Calculated properties

## IrCuAl2 in P-6m2
r2SCAN results
remark: doubtful: it includes the strain energy of another functional's geometry
formation energy: -0.39 eV per atom

## TaNbC in P3m1
SevenNet-l3i5 (machine-learned potential) results
formation energy: -0.58 eV per atom

## wurtzite mercury sulfide
LAK results
remark: doubtful: it includes the strain energy of another functional's geometry
formation energy: -0.04 eV per atom
lab value: HgS (P3121): formation enthalpy = -58 kJ/mol (298 K, thermochemical tables)

## K3Ba in Fm-3m
PBEsol results
formation energy: 0.14 eV per atom

## K2O6BrCl in R3m
r2SCAN+rVV10 results
remark: doubtful: it includes the strain energy of another functional's geometry
formation energy: -0.84 eV per atom

## Ru5Pt in R32
SevenNet-l3i5 (machine-learned potential) results
formation energy: 0.01 eV per atom

## Y3AgIr2 in P-3m1
LDA results
formation energy: -0.68 eV per atom

## ZrTa2C3 in I4/mmm
r2SCAN results
formation energy: -0.85 eV per atom

## Sc2InN3 in P-3m1
PBE results
formation energy: -1.20 eV per atom

## Ir2CuAl in P3m1
r2SCAN results
formation energy: -0.15 eV per atom

## chalcopyrite Ga0.5Al0.5As in I-42d
PBEsol results
formation energy: -0.37 eV per atom

## Mg2AgRh in Fm-3m
BLYP results
formation energy: -0.49 eV per atom

## PbTiSe3 in P4mm
LDA results
remark: doubtful: it includes the strain energy of another functional's geometry
formation energy: -0.65 eV per atom

## Ga3PBi2 in I-4m2
LDA results
remark: doubtful: it includes the strain energy of another functional's geometry
formation energy: -0.03 eV per atom

## PdAuSnSb in P3m1
PBEsol results
formation energy: -0.33 eV per atom

## Ca2ZnAs2 in I4/mmm
r2SCAN results
formation energy: -1.00 eV per atom

## C15 ZrZn2
PBEsol results
formation energy: -0.31 eV per atom
lab value: formation enthalpy = -148 kJ/mol (298 K)

## Na2In in I4/mcm
SevenNet-0 (machine-learned potential) results
formation energy: -0.09 eV per atom

## Mg2FeBr6 in Fm-3m
r2SCAN results
formation energy: -0.75 eV per atom

## Sc2BGe2 in I4/mmm
PBEsol results
formation energy: -0.13 eV per atom

## Mg2FeF6 in Fm-3m
PBEsol results
formation energy: -2.21 eV per atom

## Au2SnIn in P3m1
PBE results
remark: doubtful: it includes the strain energy of another functional's geometry
formation energy: 0.00 eV per atom

## ZrNbCN in I41md
PET-OMat-S (machine-learned potential) results
formation energy: -1.09 eV per atom

## NaS4I in I4_1/amd
PBEsol results
formation energy: -0.15 eV per atom